GeTiO₃, nanosheet by DFT (PBE) → computed E_gap 1.80 eV
hexagonal niobium titanium sulfide (NbTiS₄) in P6̄m2, neutral niobium-on-titanium antisite, 24-atom cell, chemical potentials of the pure elements by PET-OMat-S (machine-learned potential) (remark: doubtful: it includes the strain energy of another functional's geometry) → formation energy 0.59 eV
hexagonal niobium molybdenum nitride (NbMoN₂) in P6̄m2, (112̄0) surface, 8.8 Å thick by PW91 → electronic density of states near the Fermi level (within about 0.2 eV) 0.397 states/eV per atom
TiVC2 in R-3m, (11-20) surface, 7.5 Å film by DFT (PBE) → average nearest-neighbor distance 2.025 angstrom, film thickness (nucleus to nucleus) 6.022 angstrom, shortest interatomic distance 1.920 angstrom
orthorhombic NbPS in Immm by DFT (PBE) → volume per atom 16.4 A^3/atom [lab value: volume 16.08 Å³/atom (diffraction)]
BiSbSeTe2 in C2/m, sheet, 1 layer by GLLB-SC → computed E_gap 1.31 eV
rhombohedral cadmium manganese telluride (CdMnTe₂) in R3m, (112̄0) surface, 6.9 Å thick by vdW-DF2 (remark: not the ground state) → ionisation energy 4.72 eV
NbVO5 in P1 by DFT (PBE) → lattice parameter a 3.727 angstrom, cell length b 4.099 angstrom, c 6.462 angstrom
trigonal Ti₃CN₂(101̄0) in P3̄m1, 7.9 Å thick by r2SCAN meta-GGA (remark: doubtful: it includes the strain energy of another functional's geometry) → γ_surf 3.19 J/m²
rhombohedral thallium bismuth sulfide (TlBiS₂) in R3̄m, neutral interstitial sulfur, referenced to the elemental phases, 28 atoms per supercell, biaxial ε∥ = +1.5% in (0001) by DFT (PBE) → formation energy 0.98 eV
monoclinic niobium sulfide (Nb₂S₅) in C2, (100) surface, 19.5 Å thick by HSE06+D3(BJ) → computed E_gap 1.24 eV
trigonal ZrSSe in P3m1, nanosheet, N = 2 layers by rSCAN (remark: doubtful) → ionisation energy 6.11 eV
monoclinic titanium manganese iridium bromide (TiMnIr₂Br₁₂) in C2 by rev-vdW-DF2 (remark: doubtful) → conduction-band effective mass 2.68 m_e
Ga3AlPAs3 in R3m, (11-20) surface, 6.0 Å film by DFT (PBEsol) → CBM depth below vacuum 4.99 eV
tetragonal nickel cadmium oxide (Ni₂CdO₄) in I4₁/a, substitutional aluminum on the cadmium site, 1/4 substitution by HSE06 hybrid DFT → total magnetization of the cell 9 μB, largest local spin magnetic moment μ_spin 1.170 μB
2H-WSe2 in P63/mmc, Bi substituting for Se, 1 in 16 by DFT-LDA (remark: doubtful: it includes the strain energy of another functional's geometry) → substitutional energy 2.55 eV
half-Heusler BiNiY, neutral boron interstitial defect, 24-atom cell, chemical potentials of the pure elements by DFT (PBEsol) → formation energy 3.46 eV
α-AlLiO₂ in R3̄m, neutral missing lithium atom, biaxial ε∥ = -0.75% in (0001) ({111} in cubic indices), 28 atoms/cell, μi from the pure elements by DFT (PBE) (remark: doubtful: it includes the strain energy of another functional's geometry) → formation energy 4.81 eV
cubic Cu-Ni compound CuNi₃(111) in Pm3̄m, 10.1 Å thick by DFT (PBEsol) → γ_surf 2.16 J/m²
diamond (C), neutral monovacancy, 32-atom cell, chemical potentials of the pure elements by PET-OMat-S (machine-learned potential) → formation energy 5.34 eV [lab value: C (graphite, P63/mmc): vacancy formation energy 7 eV (for C)]
orthorhombic AlKSeTe in Fmmm, substitutional lead on the aluminum site, 1/8 substitution by DFT-LDA (remark: doubtful) → total magnetization of the cell 0.072 μB, largest local spin magnetic moment μ_spin 0.015 μB
tetragonal lanthanum scandium germanide (LaScGe) in I4/mmm by DFT (PBEsol) → volume per atom 24.8 A^3/atom
monoclinic yttrium scandium nitride (Y₂Sc₃N₅) in C2/m by DFT (PBEsol) → lattice parameter a 10.32 angstrom, cell length b 4.652 angstrom, c 7.310 angstrom
hexagonal Sn₃Ge₃P₇N in P6̄ by revPBE → electronic density of states near the Fermi level (within about 0.4 eV) 0.087 states/eV per atom
trigonal Ga₂NP in P3m1, substitutional tellurium on the phosphorus site, 1/9 substitution by r2SCAN meta-GGA → substitutional energy 1.76 eV
monoclinic lithium silver fluoride (LiAgF₄) in P2₁/c, (001) surface, 12.1 Å thick by DFT (PBEsol) → average nearest-neighbor distance 1.891 angstrom, film thickness (nucleus to nucleus) 10.44 angstrom, shortest interatomic distance 1.797 angstrom
hexagonal Cu-Sn compound Cu₃Sn in P6₃/mmc by MACE-MPA-0 (machine-learned potential) → volume per atom 14.5 A^3/atom [lab value: Cu3Sn (Cmcm): volume 14.29 Å³/atom (293 K, diffraction)]
monoclinic Na-Zr-Al compound NaZrAl₄ in Pm, substitutional indium on the aluminum site (site 1 of 4), 1/16 substitution by DFT-LDA (remark: doubtful: it includes the strain energy of another functional's geometry) → substitutional energy 0.01 eV
rhombohedral GeSi₇ in R3, neutral interstitial germanium, supercell size: 32 atoms by GFN1-xTB (tight binding) → electronic density of states near the Fermi level (within about 0.4 eV) 0.298 states/eV per atom
monoclinic indium gallium nitride (InGa₅N₆) in Cm by HSE06@PBE → computed widest gap in the density of states around EF 2.226 eV, computed occupied-unoccupied gap 2.226 eV
ferroelectric NbLiO₃(112̄0), 7.7 Å thick by PBE0@PBE → CBM depth below vacuum 3.25 eV [lab value: NbLiO3 (R3c): electron affinity 1.5 eV]
chalcopyrite InCuSe₂(110) in I4̄2d, 6.2 Å thick by PET-OMat-S (machine-learned potential) → γ_surf 0.31 J/m²